DFT results

CdSn4S2Te3 (space group I4/mmm) by r²SCAN -> formation enthalpy -0.30 eV atom⁻¹
MgCu2O3 (space group Pmmn), +1.5% shear strain between [100] and [001] by SCAN -> near-Fermi-level density of states (DOS, window half-width ≈ 0.4 eV) 0.348 states/eV per atom
Ir3AgCu2 (space group P3m1), +1% equibiaxial strain in (10-10) by TPSS -> near-Fermi-level density of states (DOS, window half-width ≈ 0.2 eV) 0.834 states/eV per atom
Hf4Ru5Zn (space group P4/mmm), under 15 GPa by r²SCAN -> a-axis lattice constant 3.149 angstrom, length of lattice vector c 15.30 angstrom, crystal density 14.07 g/cm^3, mean nearest-neighbour distance 2.676 angstrom, shortest Zn nearest-neighbour distance 2.615 angstrom, longest Zn bond length in the first coordination shell 3.149 angstrom
Si6S5 (space group C2/m) by PET-OMat-S (machine-learned potential) -> average volume per atom 23.4 A^3/atom
B1 InP by r²SCAN -> average volume per atom 20.7 A^3/atom [experimental value: InP (F-43m): volume = 25.41 Å³/atom (diffraction)]
zinc-blende MnTe, -0.75% equibiaxial strain in (111) by r²SCAN -> average volume per atom 32.2 A^3/atom [experimental value: unstrained MnTe (P63/mmc): volume = 25.20 Å³/atom (diffraction)]
AgTl5 (space group P4/mmm), on the lattice of AgIn5 by PET-OMAD-S (machine-learned potential) -> elastic stiffness constant C44 17.32 GPa, Hill-averaged Poisson ratio 0.418, longitudinal acoustic velocity (polycrystalline average) 2.542 km s⁻¹, aggregate shear-wave velocity V_S 0.953 km s⁻¹, θ_D^el 112.2 K
Nb8Ta (space group I4/mmm) by MACE-MPA-0 (machine-learned potential) -> lowest optical phonon frequency at Γ (imaginary shown as negative) 88.40 1/cm
Ti5Ta (space group P-62m), -1.2% uniaxial strain along [0001] by PBEsol -> average volume per atom 16.8 A^3/atom
Hf2Ni2AlAs (space group I-42d), +1% uniaxial deformation along [001] by PBEsol -> calculated min. direct gap 0.463 eV
ZnS (space group P3m1) by HSE06 -> calculated VBM–CBM gap 3.31 eV [experimental value: ZnS (zinc blende, F-43m): band gap = 3.68 eV (direct, bulk)]
FeMn2PtNi4 (space group Pmmm) by r²SCAN+rVV10 (remark: not the ground state; doubtful: it includes the strain energy of another functional's geometry) -> formation enthalpy -0.26 eV atom⁻¹
CdPb5S2Se4 (space group P1) by revM11 -> calculated min. direct gap 5.154 eV
Hf2CSb (space group P63/mmc) by PBEsol (remark: without LO-TO splitting) -> highest phonon wavenumber at q = 0 (without LO–TO splitting) 581 1/cm
HfV3O8 (space group C2/m) by LDA (remark: doubtful: it includes the strain energy of another functional's geometry) -> formation enthalpy -2.90 eV atom⁻¹
Hf4BP3 (space group Pm-3m), under 1.5 GPa by r²SCAN -> a-axis lattice constant 5.116 angstrom, crystal density 10.14 g/cm^3, mean nearest-neighbour distance 2.558 angstrom, shortest P nearest-neighbour distance 2.558 angstrom, longest P bond length in the first coordination shell 2.558 angstrom, ΔV/V_0 -0.913 %
FeCo4Pt (space group P6/mmm), under +4.5% shear between [0001] and [11-20] by optB88-vdW -> magnetization M 1.62 μB/atom
Ag3Pd5 (space group C2/m), ordered C2/m structure with 46% unlike-atom pairs by r²SCAN -> average volume per atom 15.7 A^3/atom
V3PtN (space group Pm-3m) by PBEsol+DMFT -> largest lasting magnetic moment of any d shell in the paramagnetic regime 0.373 Bohr magnetons, largest instantaneous d-shell magnetic moment 1.880 Bohr magnetons, quasiparticle mass renormalisation 1.495
cubic perovskite SrWO3 by r²SCAN -> near-Fermi-level density of states (DOS, window half-width ≈ 0.4 eV) 0.335 states/eV per atom
CsCrTeO6 (space group P312), under 5 GPa by r²SCAN -> average volume per atom 15.5 A^3/atom
ScAlO3 (space group R-3) by AM05 -> calculated VBM–CBM gap 4.70 eV
Sc3RhCo2 (space group I4/mmm), under 4.5 GPa by r²SCAN -> a-axis lattice constant 4.434 angstrom, length of lattice vector c 18.82 angstrom, crystal density 6.386 g/cm^3, mean nearest-neighbour distance 2.708 angstrom, shortest Co nearest-neighbour distance 2.696 angstrom, longest Co bond length in the first coordination shell 2.727 angstrom
BaAgGa3 (space group I4mm) by PBEsol -> average volume per atom 22.4 A^3/atom
KNaCu2S2 (space group Pnnm) by PET-OMat-S (machine-learned potential) -> average volume per atom 20.3 A^3/atom
Mg2Sn3ZnO6 (space group Pm) by LDA (remark: doubtful) -> reciprocal of the direction-averaged inverse hole effective mass 2.654 m0
Fe2Pd3Pt2Ni (space group Amm2), -4.5% [010] uniaxial strain, lateral dimensions fixed by MACE-MPA-0 (machine-learned potential) -> strain energy 34.22 meV per atom, uniaxial stress (+ tensile, − compressive) -18.59 GPa
IrNiCu2 (space group C2/m), +2% biaxial strain parallel to (100), zero out-of-plane strain by r²SCAN (remark: doubtful) -> strain energy 16.04 meV per atom
Pb3Se4 (space group C2/m) by r²SCAN -> near-Fermi-level density of states (DOS, window half-width ≈ 0.2 eV) 0.508 states/eV per atom
Fe2CuCo2NiGa2 (space group P-4m2) by PBEsol -> aggregate shear-wave velocity V_S 2.714 km s⁻¹, θ_D^el 403.6 K
cubic perovskite PbHfO3 by LDA -> reciprocal of the direction-averaged inverse hole effective mass 0.448 m0